DFT results

| formula | space group | system | measured | functional | remark | result |
|---|---|---|---|---|---|---|
| trigonal Al$_3$CuRu$_2$ | P3m1 | same cell size and shape as Ag$_2$CuAl$_3$ | - | DFT (PBEsol) | - | electron-phonon resistivity at 300 K 90.6 μΩ-cm |
| smithsonite (zinc carbonate) | - | -2% (11$\bar{2}$0) biaxial strain | - | mBJ | - | computed minimum direct energy gap 6.727 eV |
| hexagonal GeNiTa | P$\bar{6}$m2 | - | - | MACE-MPA-0 (machine-learned potential) | - | c$_{44}$ 113.5 GPa; Poisson's ratio (Hill) 0.347; longitudinal sound velocity v$_l$ (polycrystalline) 5.266 km s⁻¹; S-wave velocity of the polycrystalline material 2.550 km s⁻¹; Debye temperature from elastic wave velocities 352.4 K |
| Tl7Sn3 | C2/m | - | - | HSE06 hybrid DFT | - | formation energy 0.06 eV/atom |
| monoclinic Br$_2$PtTe | P2$_1$/m | - | - | SCAN+rVV10 | - | hole conductivity effective mass (directional harmonic mean) 1.794 mₑ |
| Li2CdGeSe2Te2 | Fmm2 | +2% biaxial strain in the (010) plane, other dimensions held | - | TASK | - | computed minimum direct energy gap 1.459 eV |
| hexagonal nitrogen | P6$_3$/mmc | under uniaxial strain of +3% in the [11$\bar{2}$0] direction | - | r2SCAN+D3(BJ) | doubtful: two programs disagree under rev-vdW-DF2 | atomic volume 20.4 A^3/atom |
| anticotunnite magnesium germanide | - | - | - | AM05 | - | density of states within about 0.4 eV of the Fermi energy 0.210 states/eV per atom |
| cubic MoTaTiW | F$\bar{4}$3m | - | - | PET-OMat-S (machine-learned potential) | - | lowest zone-center optical phonon frequency (negative if imaginary) 136.9 1/cm |
| TiRh3 | R-3m | - | TiRh3 (Pm-3m): volume = 13.96 Å³/atom (diffraction) | HSE06 hybrid DFT | - | atomic volume 13.7 A^3/atom |
| trigonal F$_6$MoSr | P312 | biaxially strained by +1.6% in the (11$\bar{2}$0) plane, cell otherwise fixed | - | HSE06 hybrid DFT | - | net spin moment 0.25 Bohr magnetons per atom |
| monoclinic InS$_4$Sb | P2/m | under uniaxial strain of -0.5% in the [010] direction | - | r2SCAN0 | - | computed E$_{gap}$ 2.05 eV |
| orthorhombic TaW$_5$ | Cmmm | under uniaxial strain of -3.6% in the [001] direction, other dimensions fixed | - | DFT (PBEsol) | - | lowest zone-center optical phonon frequency (negative if imaginary) 155.7 1/cm |
| tetragonal Ge$_2$PdRuSr | I$\bar{4}$m2 | same cell size and shape as SrNiRuGe$_2$ | - | AM05 | - | density of states within about 0.2 eV of the Fermi energy 0.340 states/eV per atom |
| orthorhombic ordered W$_{0.75}$Mo$_{0.25}$C | Amm2 | - | - | r2SCAN meta-GGA | - | computed E$_{gap}$ 0.00 eV |
| chalcopyrite CuGaSe2 | I-42d | - | a = 5.618 Å, density = 5.45 g/cm³ (chalcopyrite) | r2SCAN meta-GGA | - | lattice constant a 5.608 angstrom; cell length c 11.10 angstrom; ρ 5.542 g/cm^3; mean nearest-neighbour (NN) spacing 2.414 angstrom; shortest Ga–neighbor distance in the first coordination shell 2.432 angstrom; longest Ga bond length in the first coordination shell 2.432 angstrom |
| NaBaAs | F-43m | - | - | DFT (PBEsol) | without LO-TO splitting | maximum zone-center phonon frequency (no LO-TO splitting) 141 1/cm |
| orthorhombic NiRuScZn | Pmmm | - | - | PET-OMat-S (machine-learned potential) | - | K$_0$ 139 GPa |
| tetragonal ordered In$_{0.8}$Ga$_{0.2}$P | I$\bar{4}$ | under uniaxial strain of -1.5% in the [100] direction | - | r2SCAN meta-GGA | - | atomic volume 24.4 A^3/atom |
| tetragonal MgN$_2$Ta | P4/mmm | - | - | rMS-RPBEl | - | density of states within about 0.2 eV of the Fermi energy 0.178 states/eV per atom; ⟨v$_F$⟩ 9.501 10⁵ m/s |
| SiSnO4 | P21/c | - | - | r2SCAN meta-GGA | - | computed minimum direct energy gap 2.935 eV |
| rhombohedral AsLa$_2$Te | R3m | - | - | r2SCAN meta-GGA | - | ρ 6.187 g/cm^3; mean nearest-neighbour (NN) spacing 3.109 angstrom; lattice constant a 4.380 angstrom; cell length c 23.28 angstrom; mean distance d$_{avg}$ of the 6 nearest atoms from the La site 3.194 angstrom |
| tetragonal Cd$_4$SSe$_2$Te | P$\bar{4}$m2 | at 2 gigapascals | - | HSE06 hybrid DFT | - | atomic volume 28.5 A^3/atom |
| YbHgSn | P63mc | - | - | DFT (PBEsol) | - | lowest zone-center optical phonon frequency (negative if imaginary) 54.07 1/cm |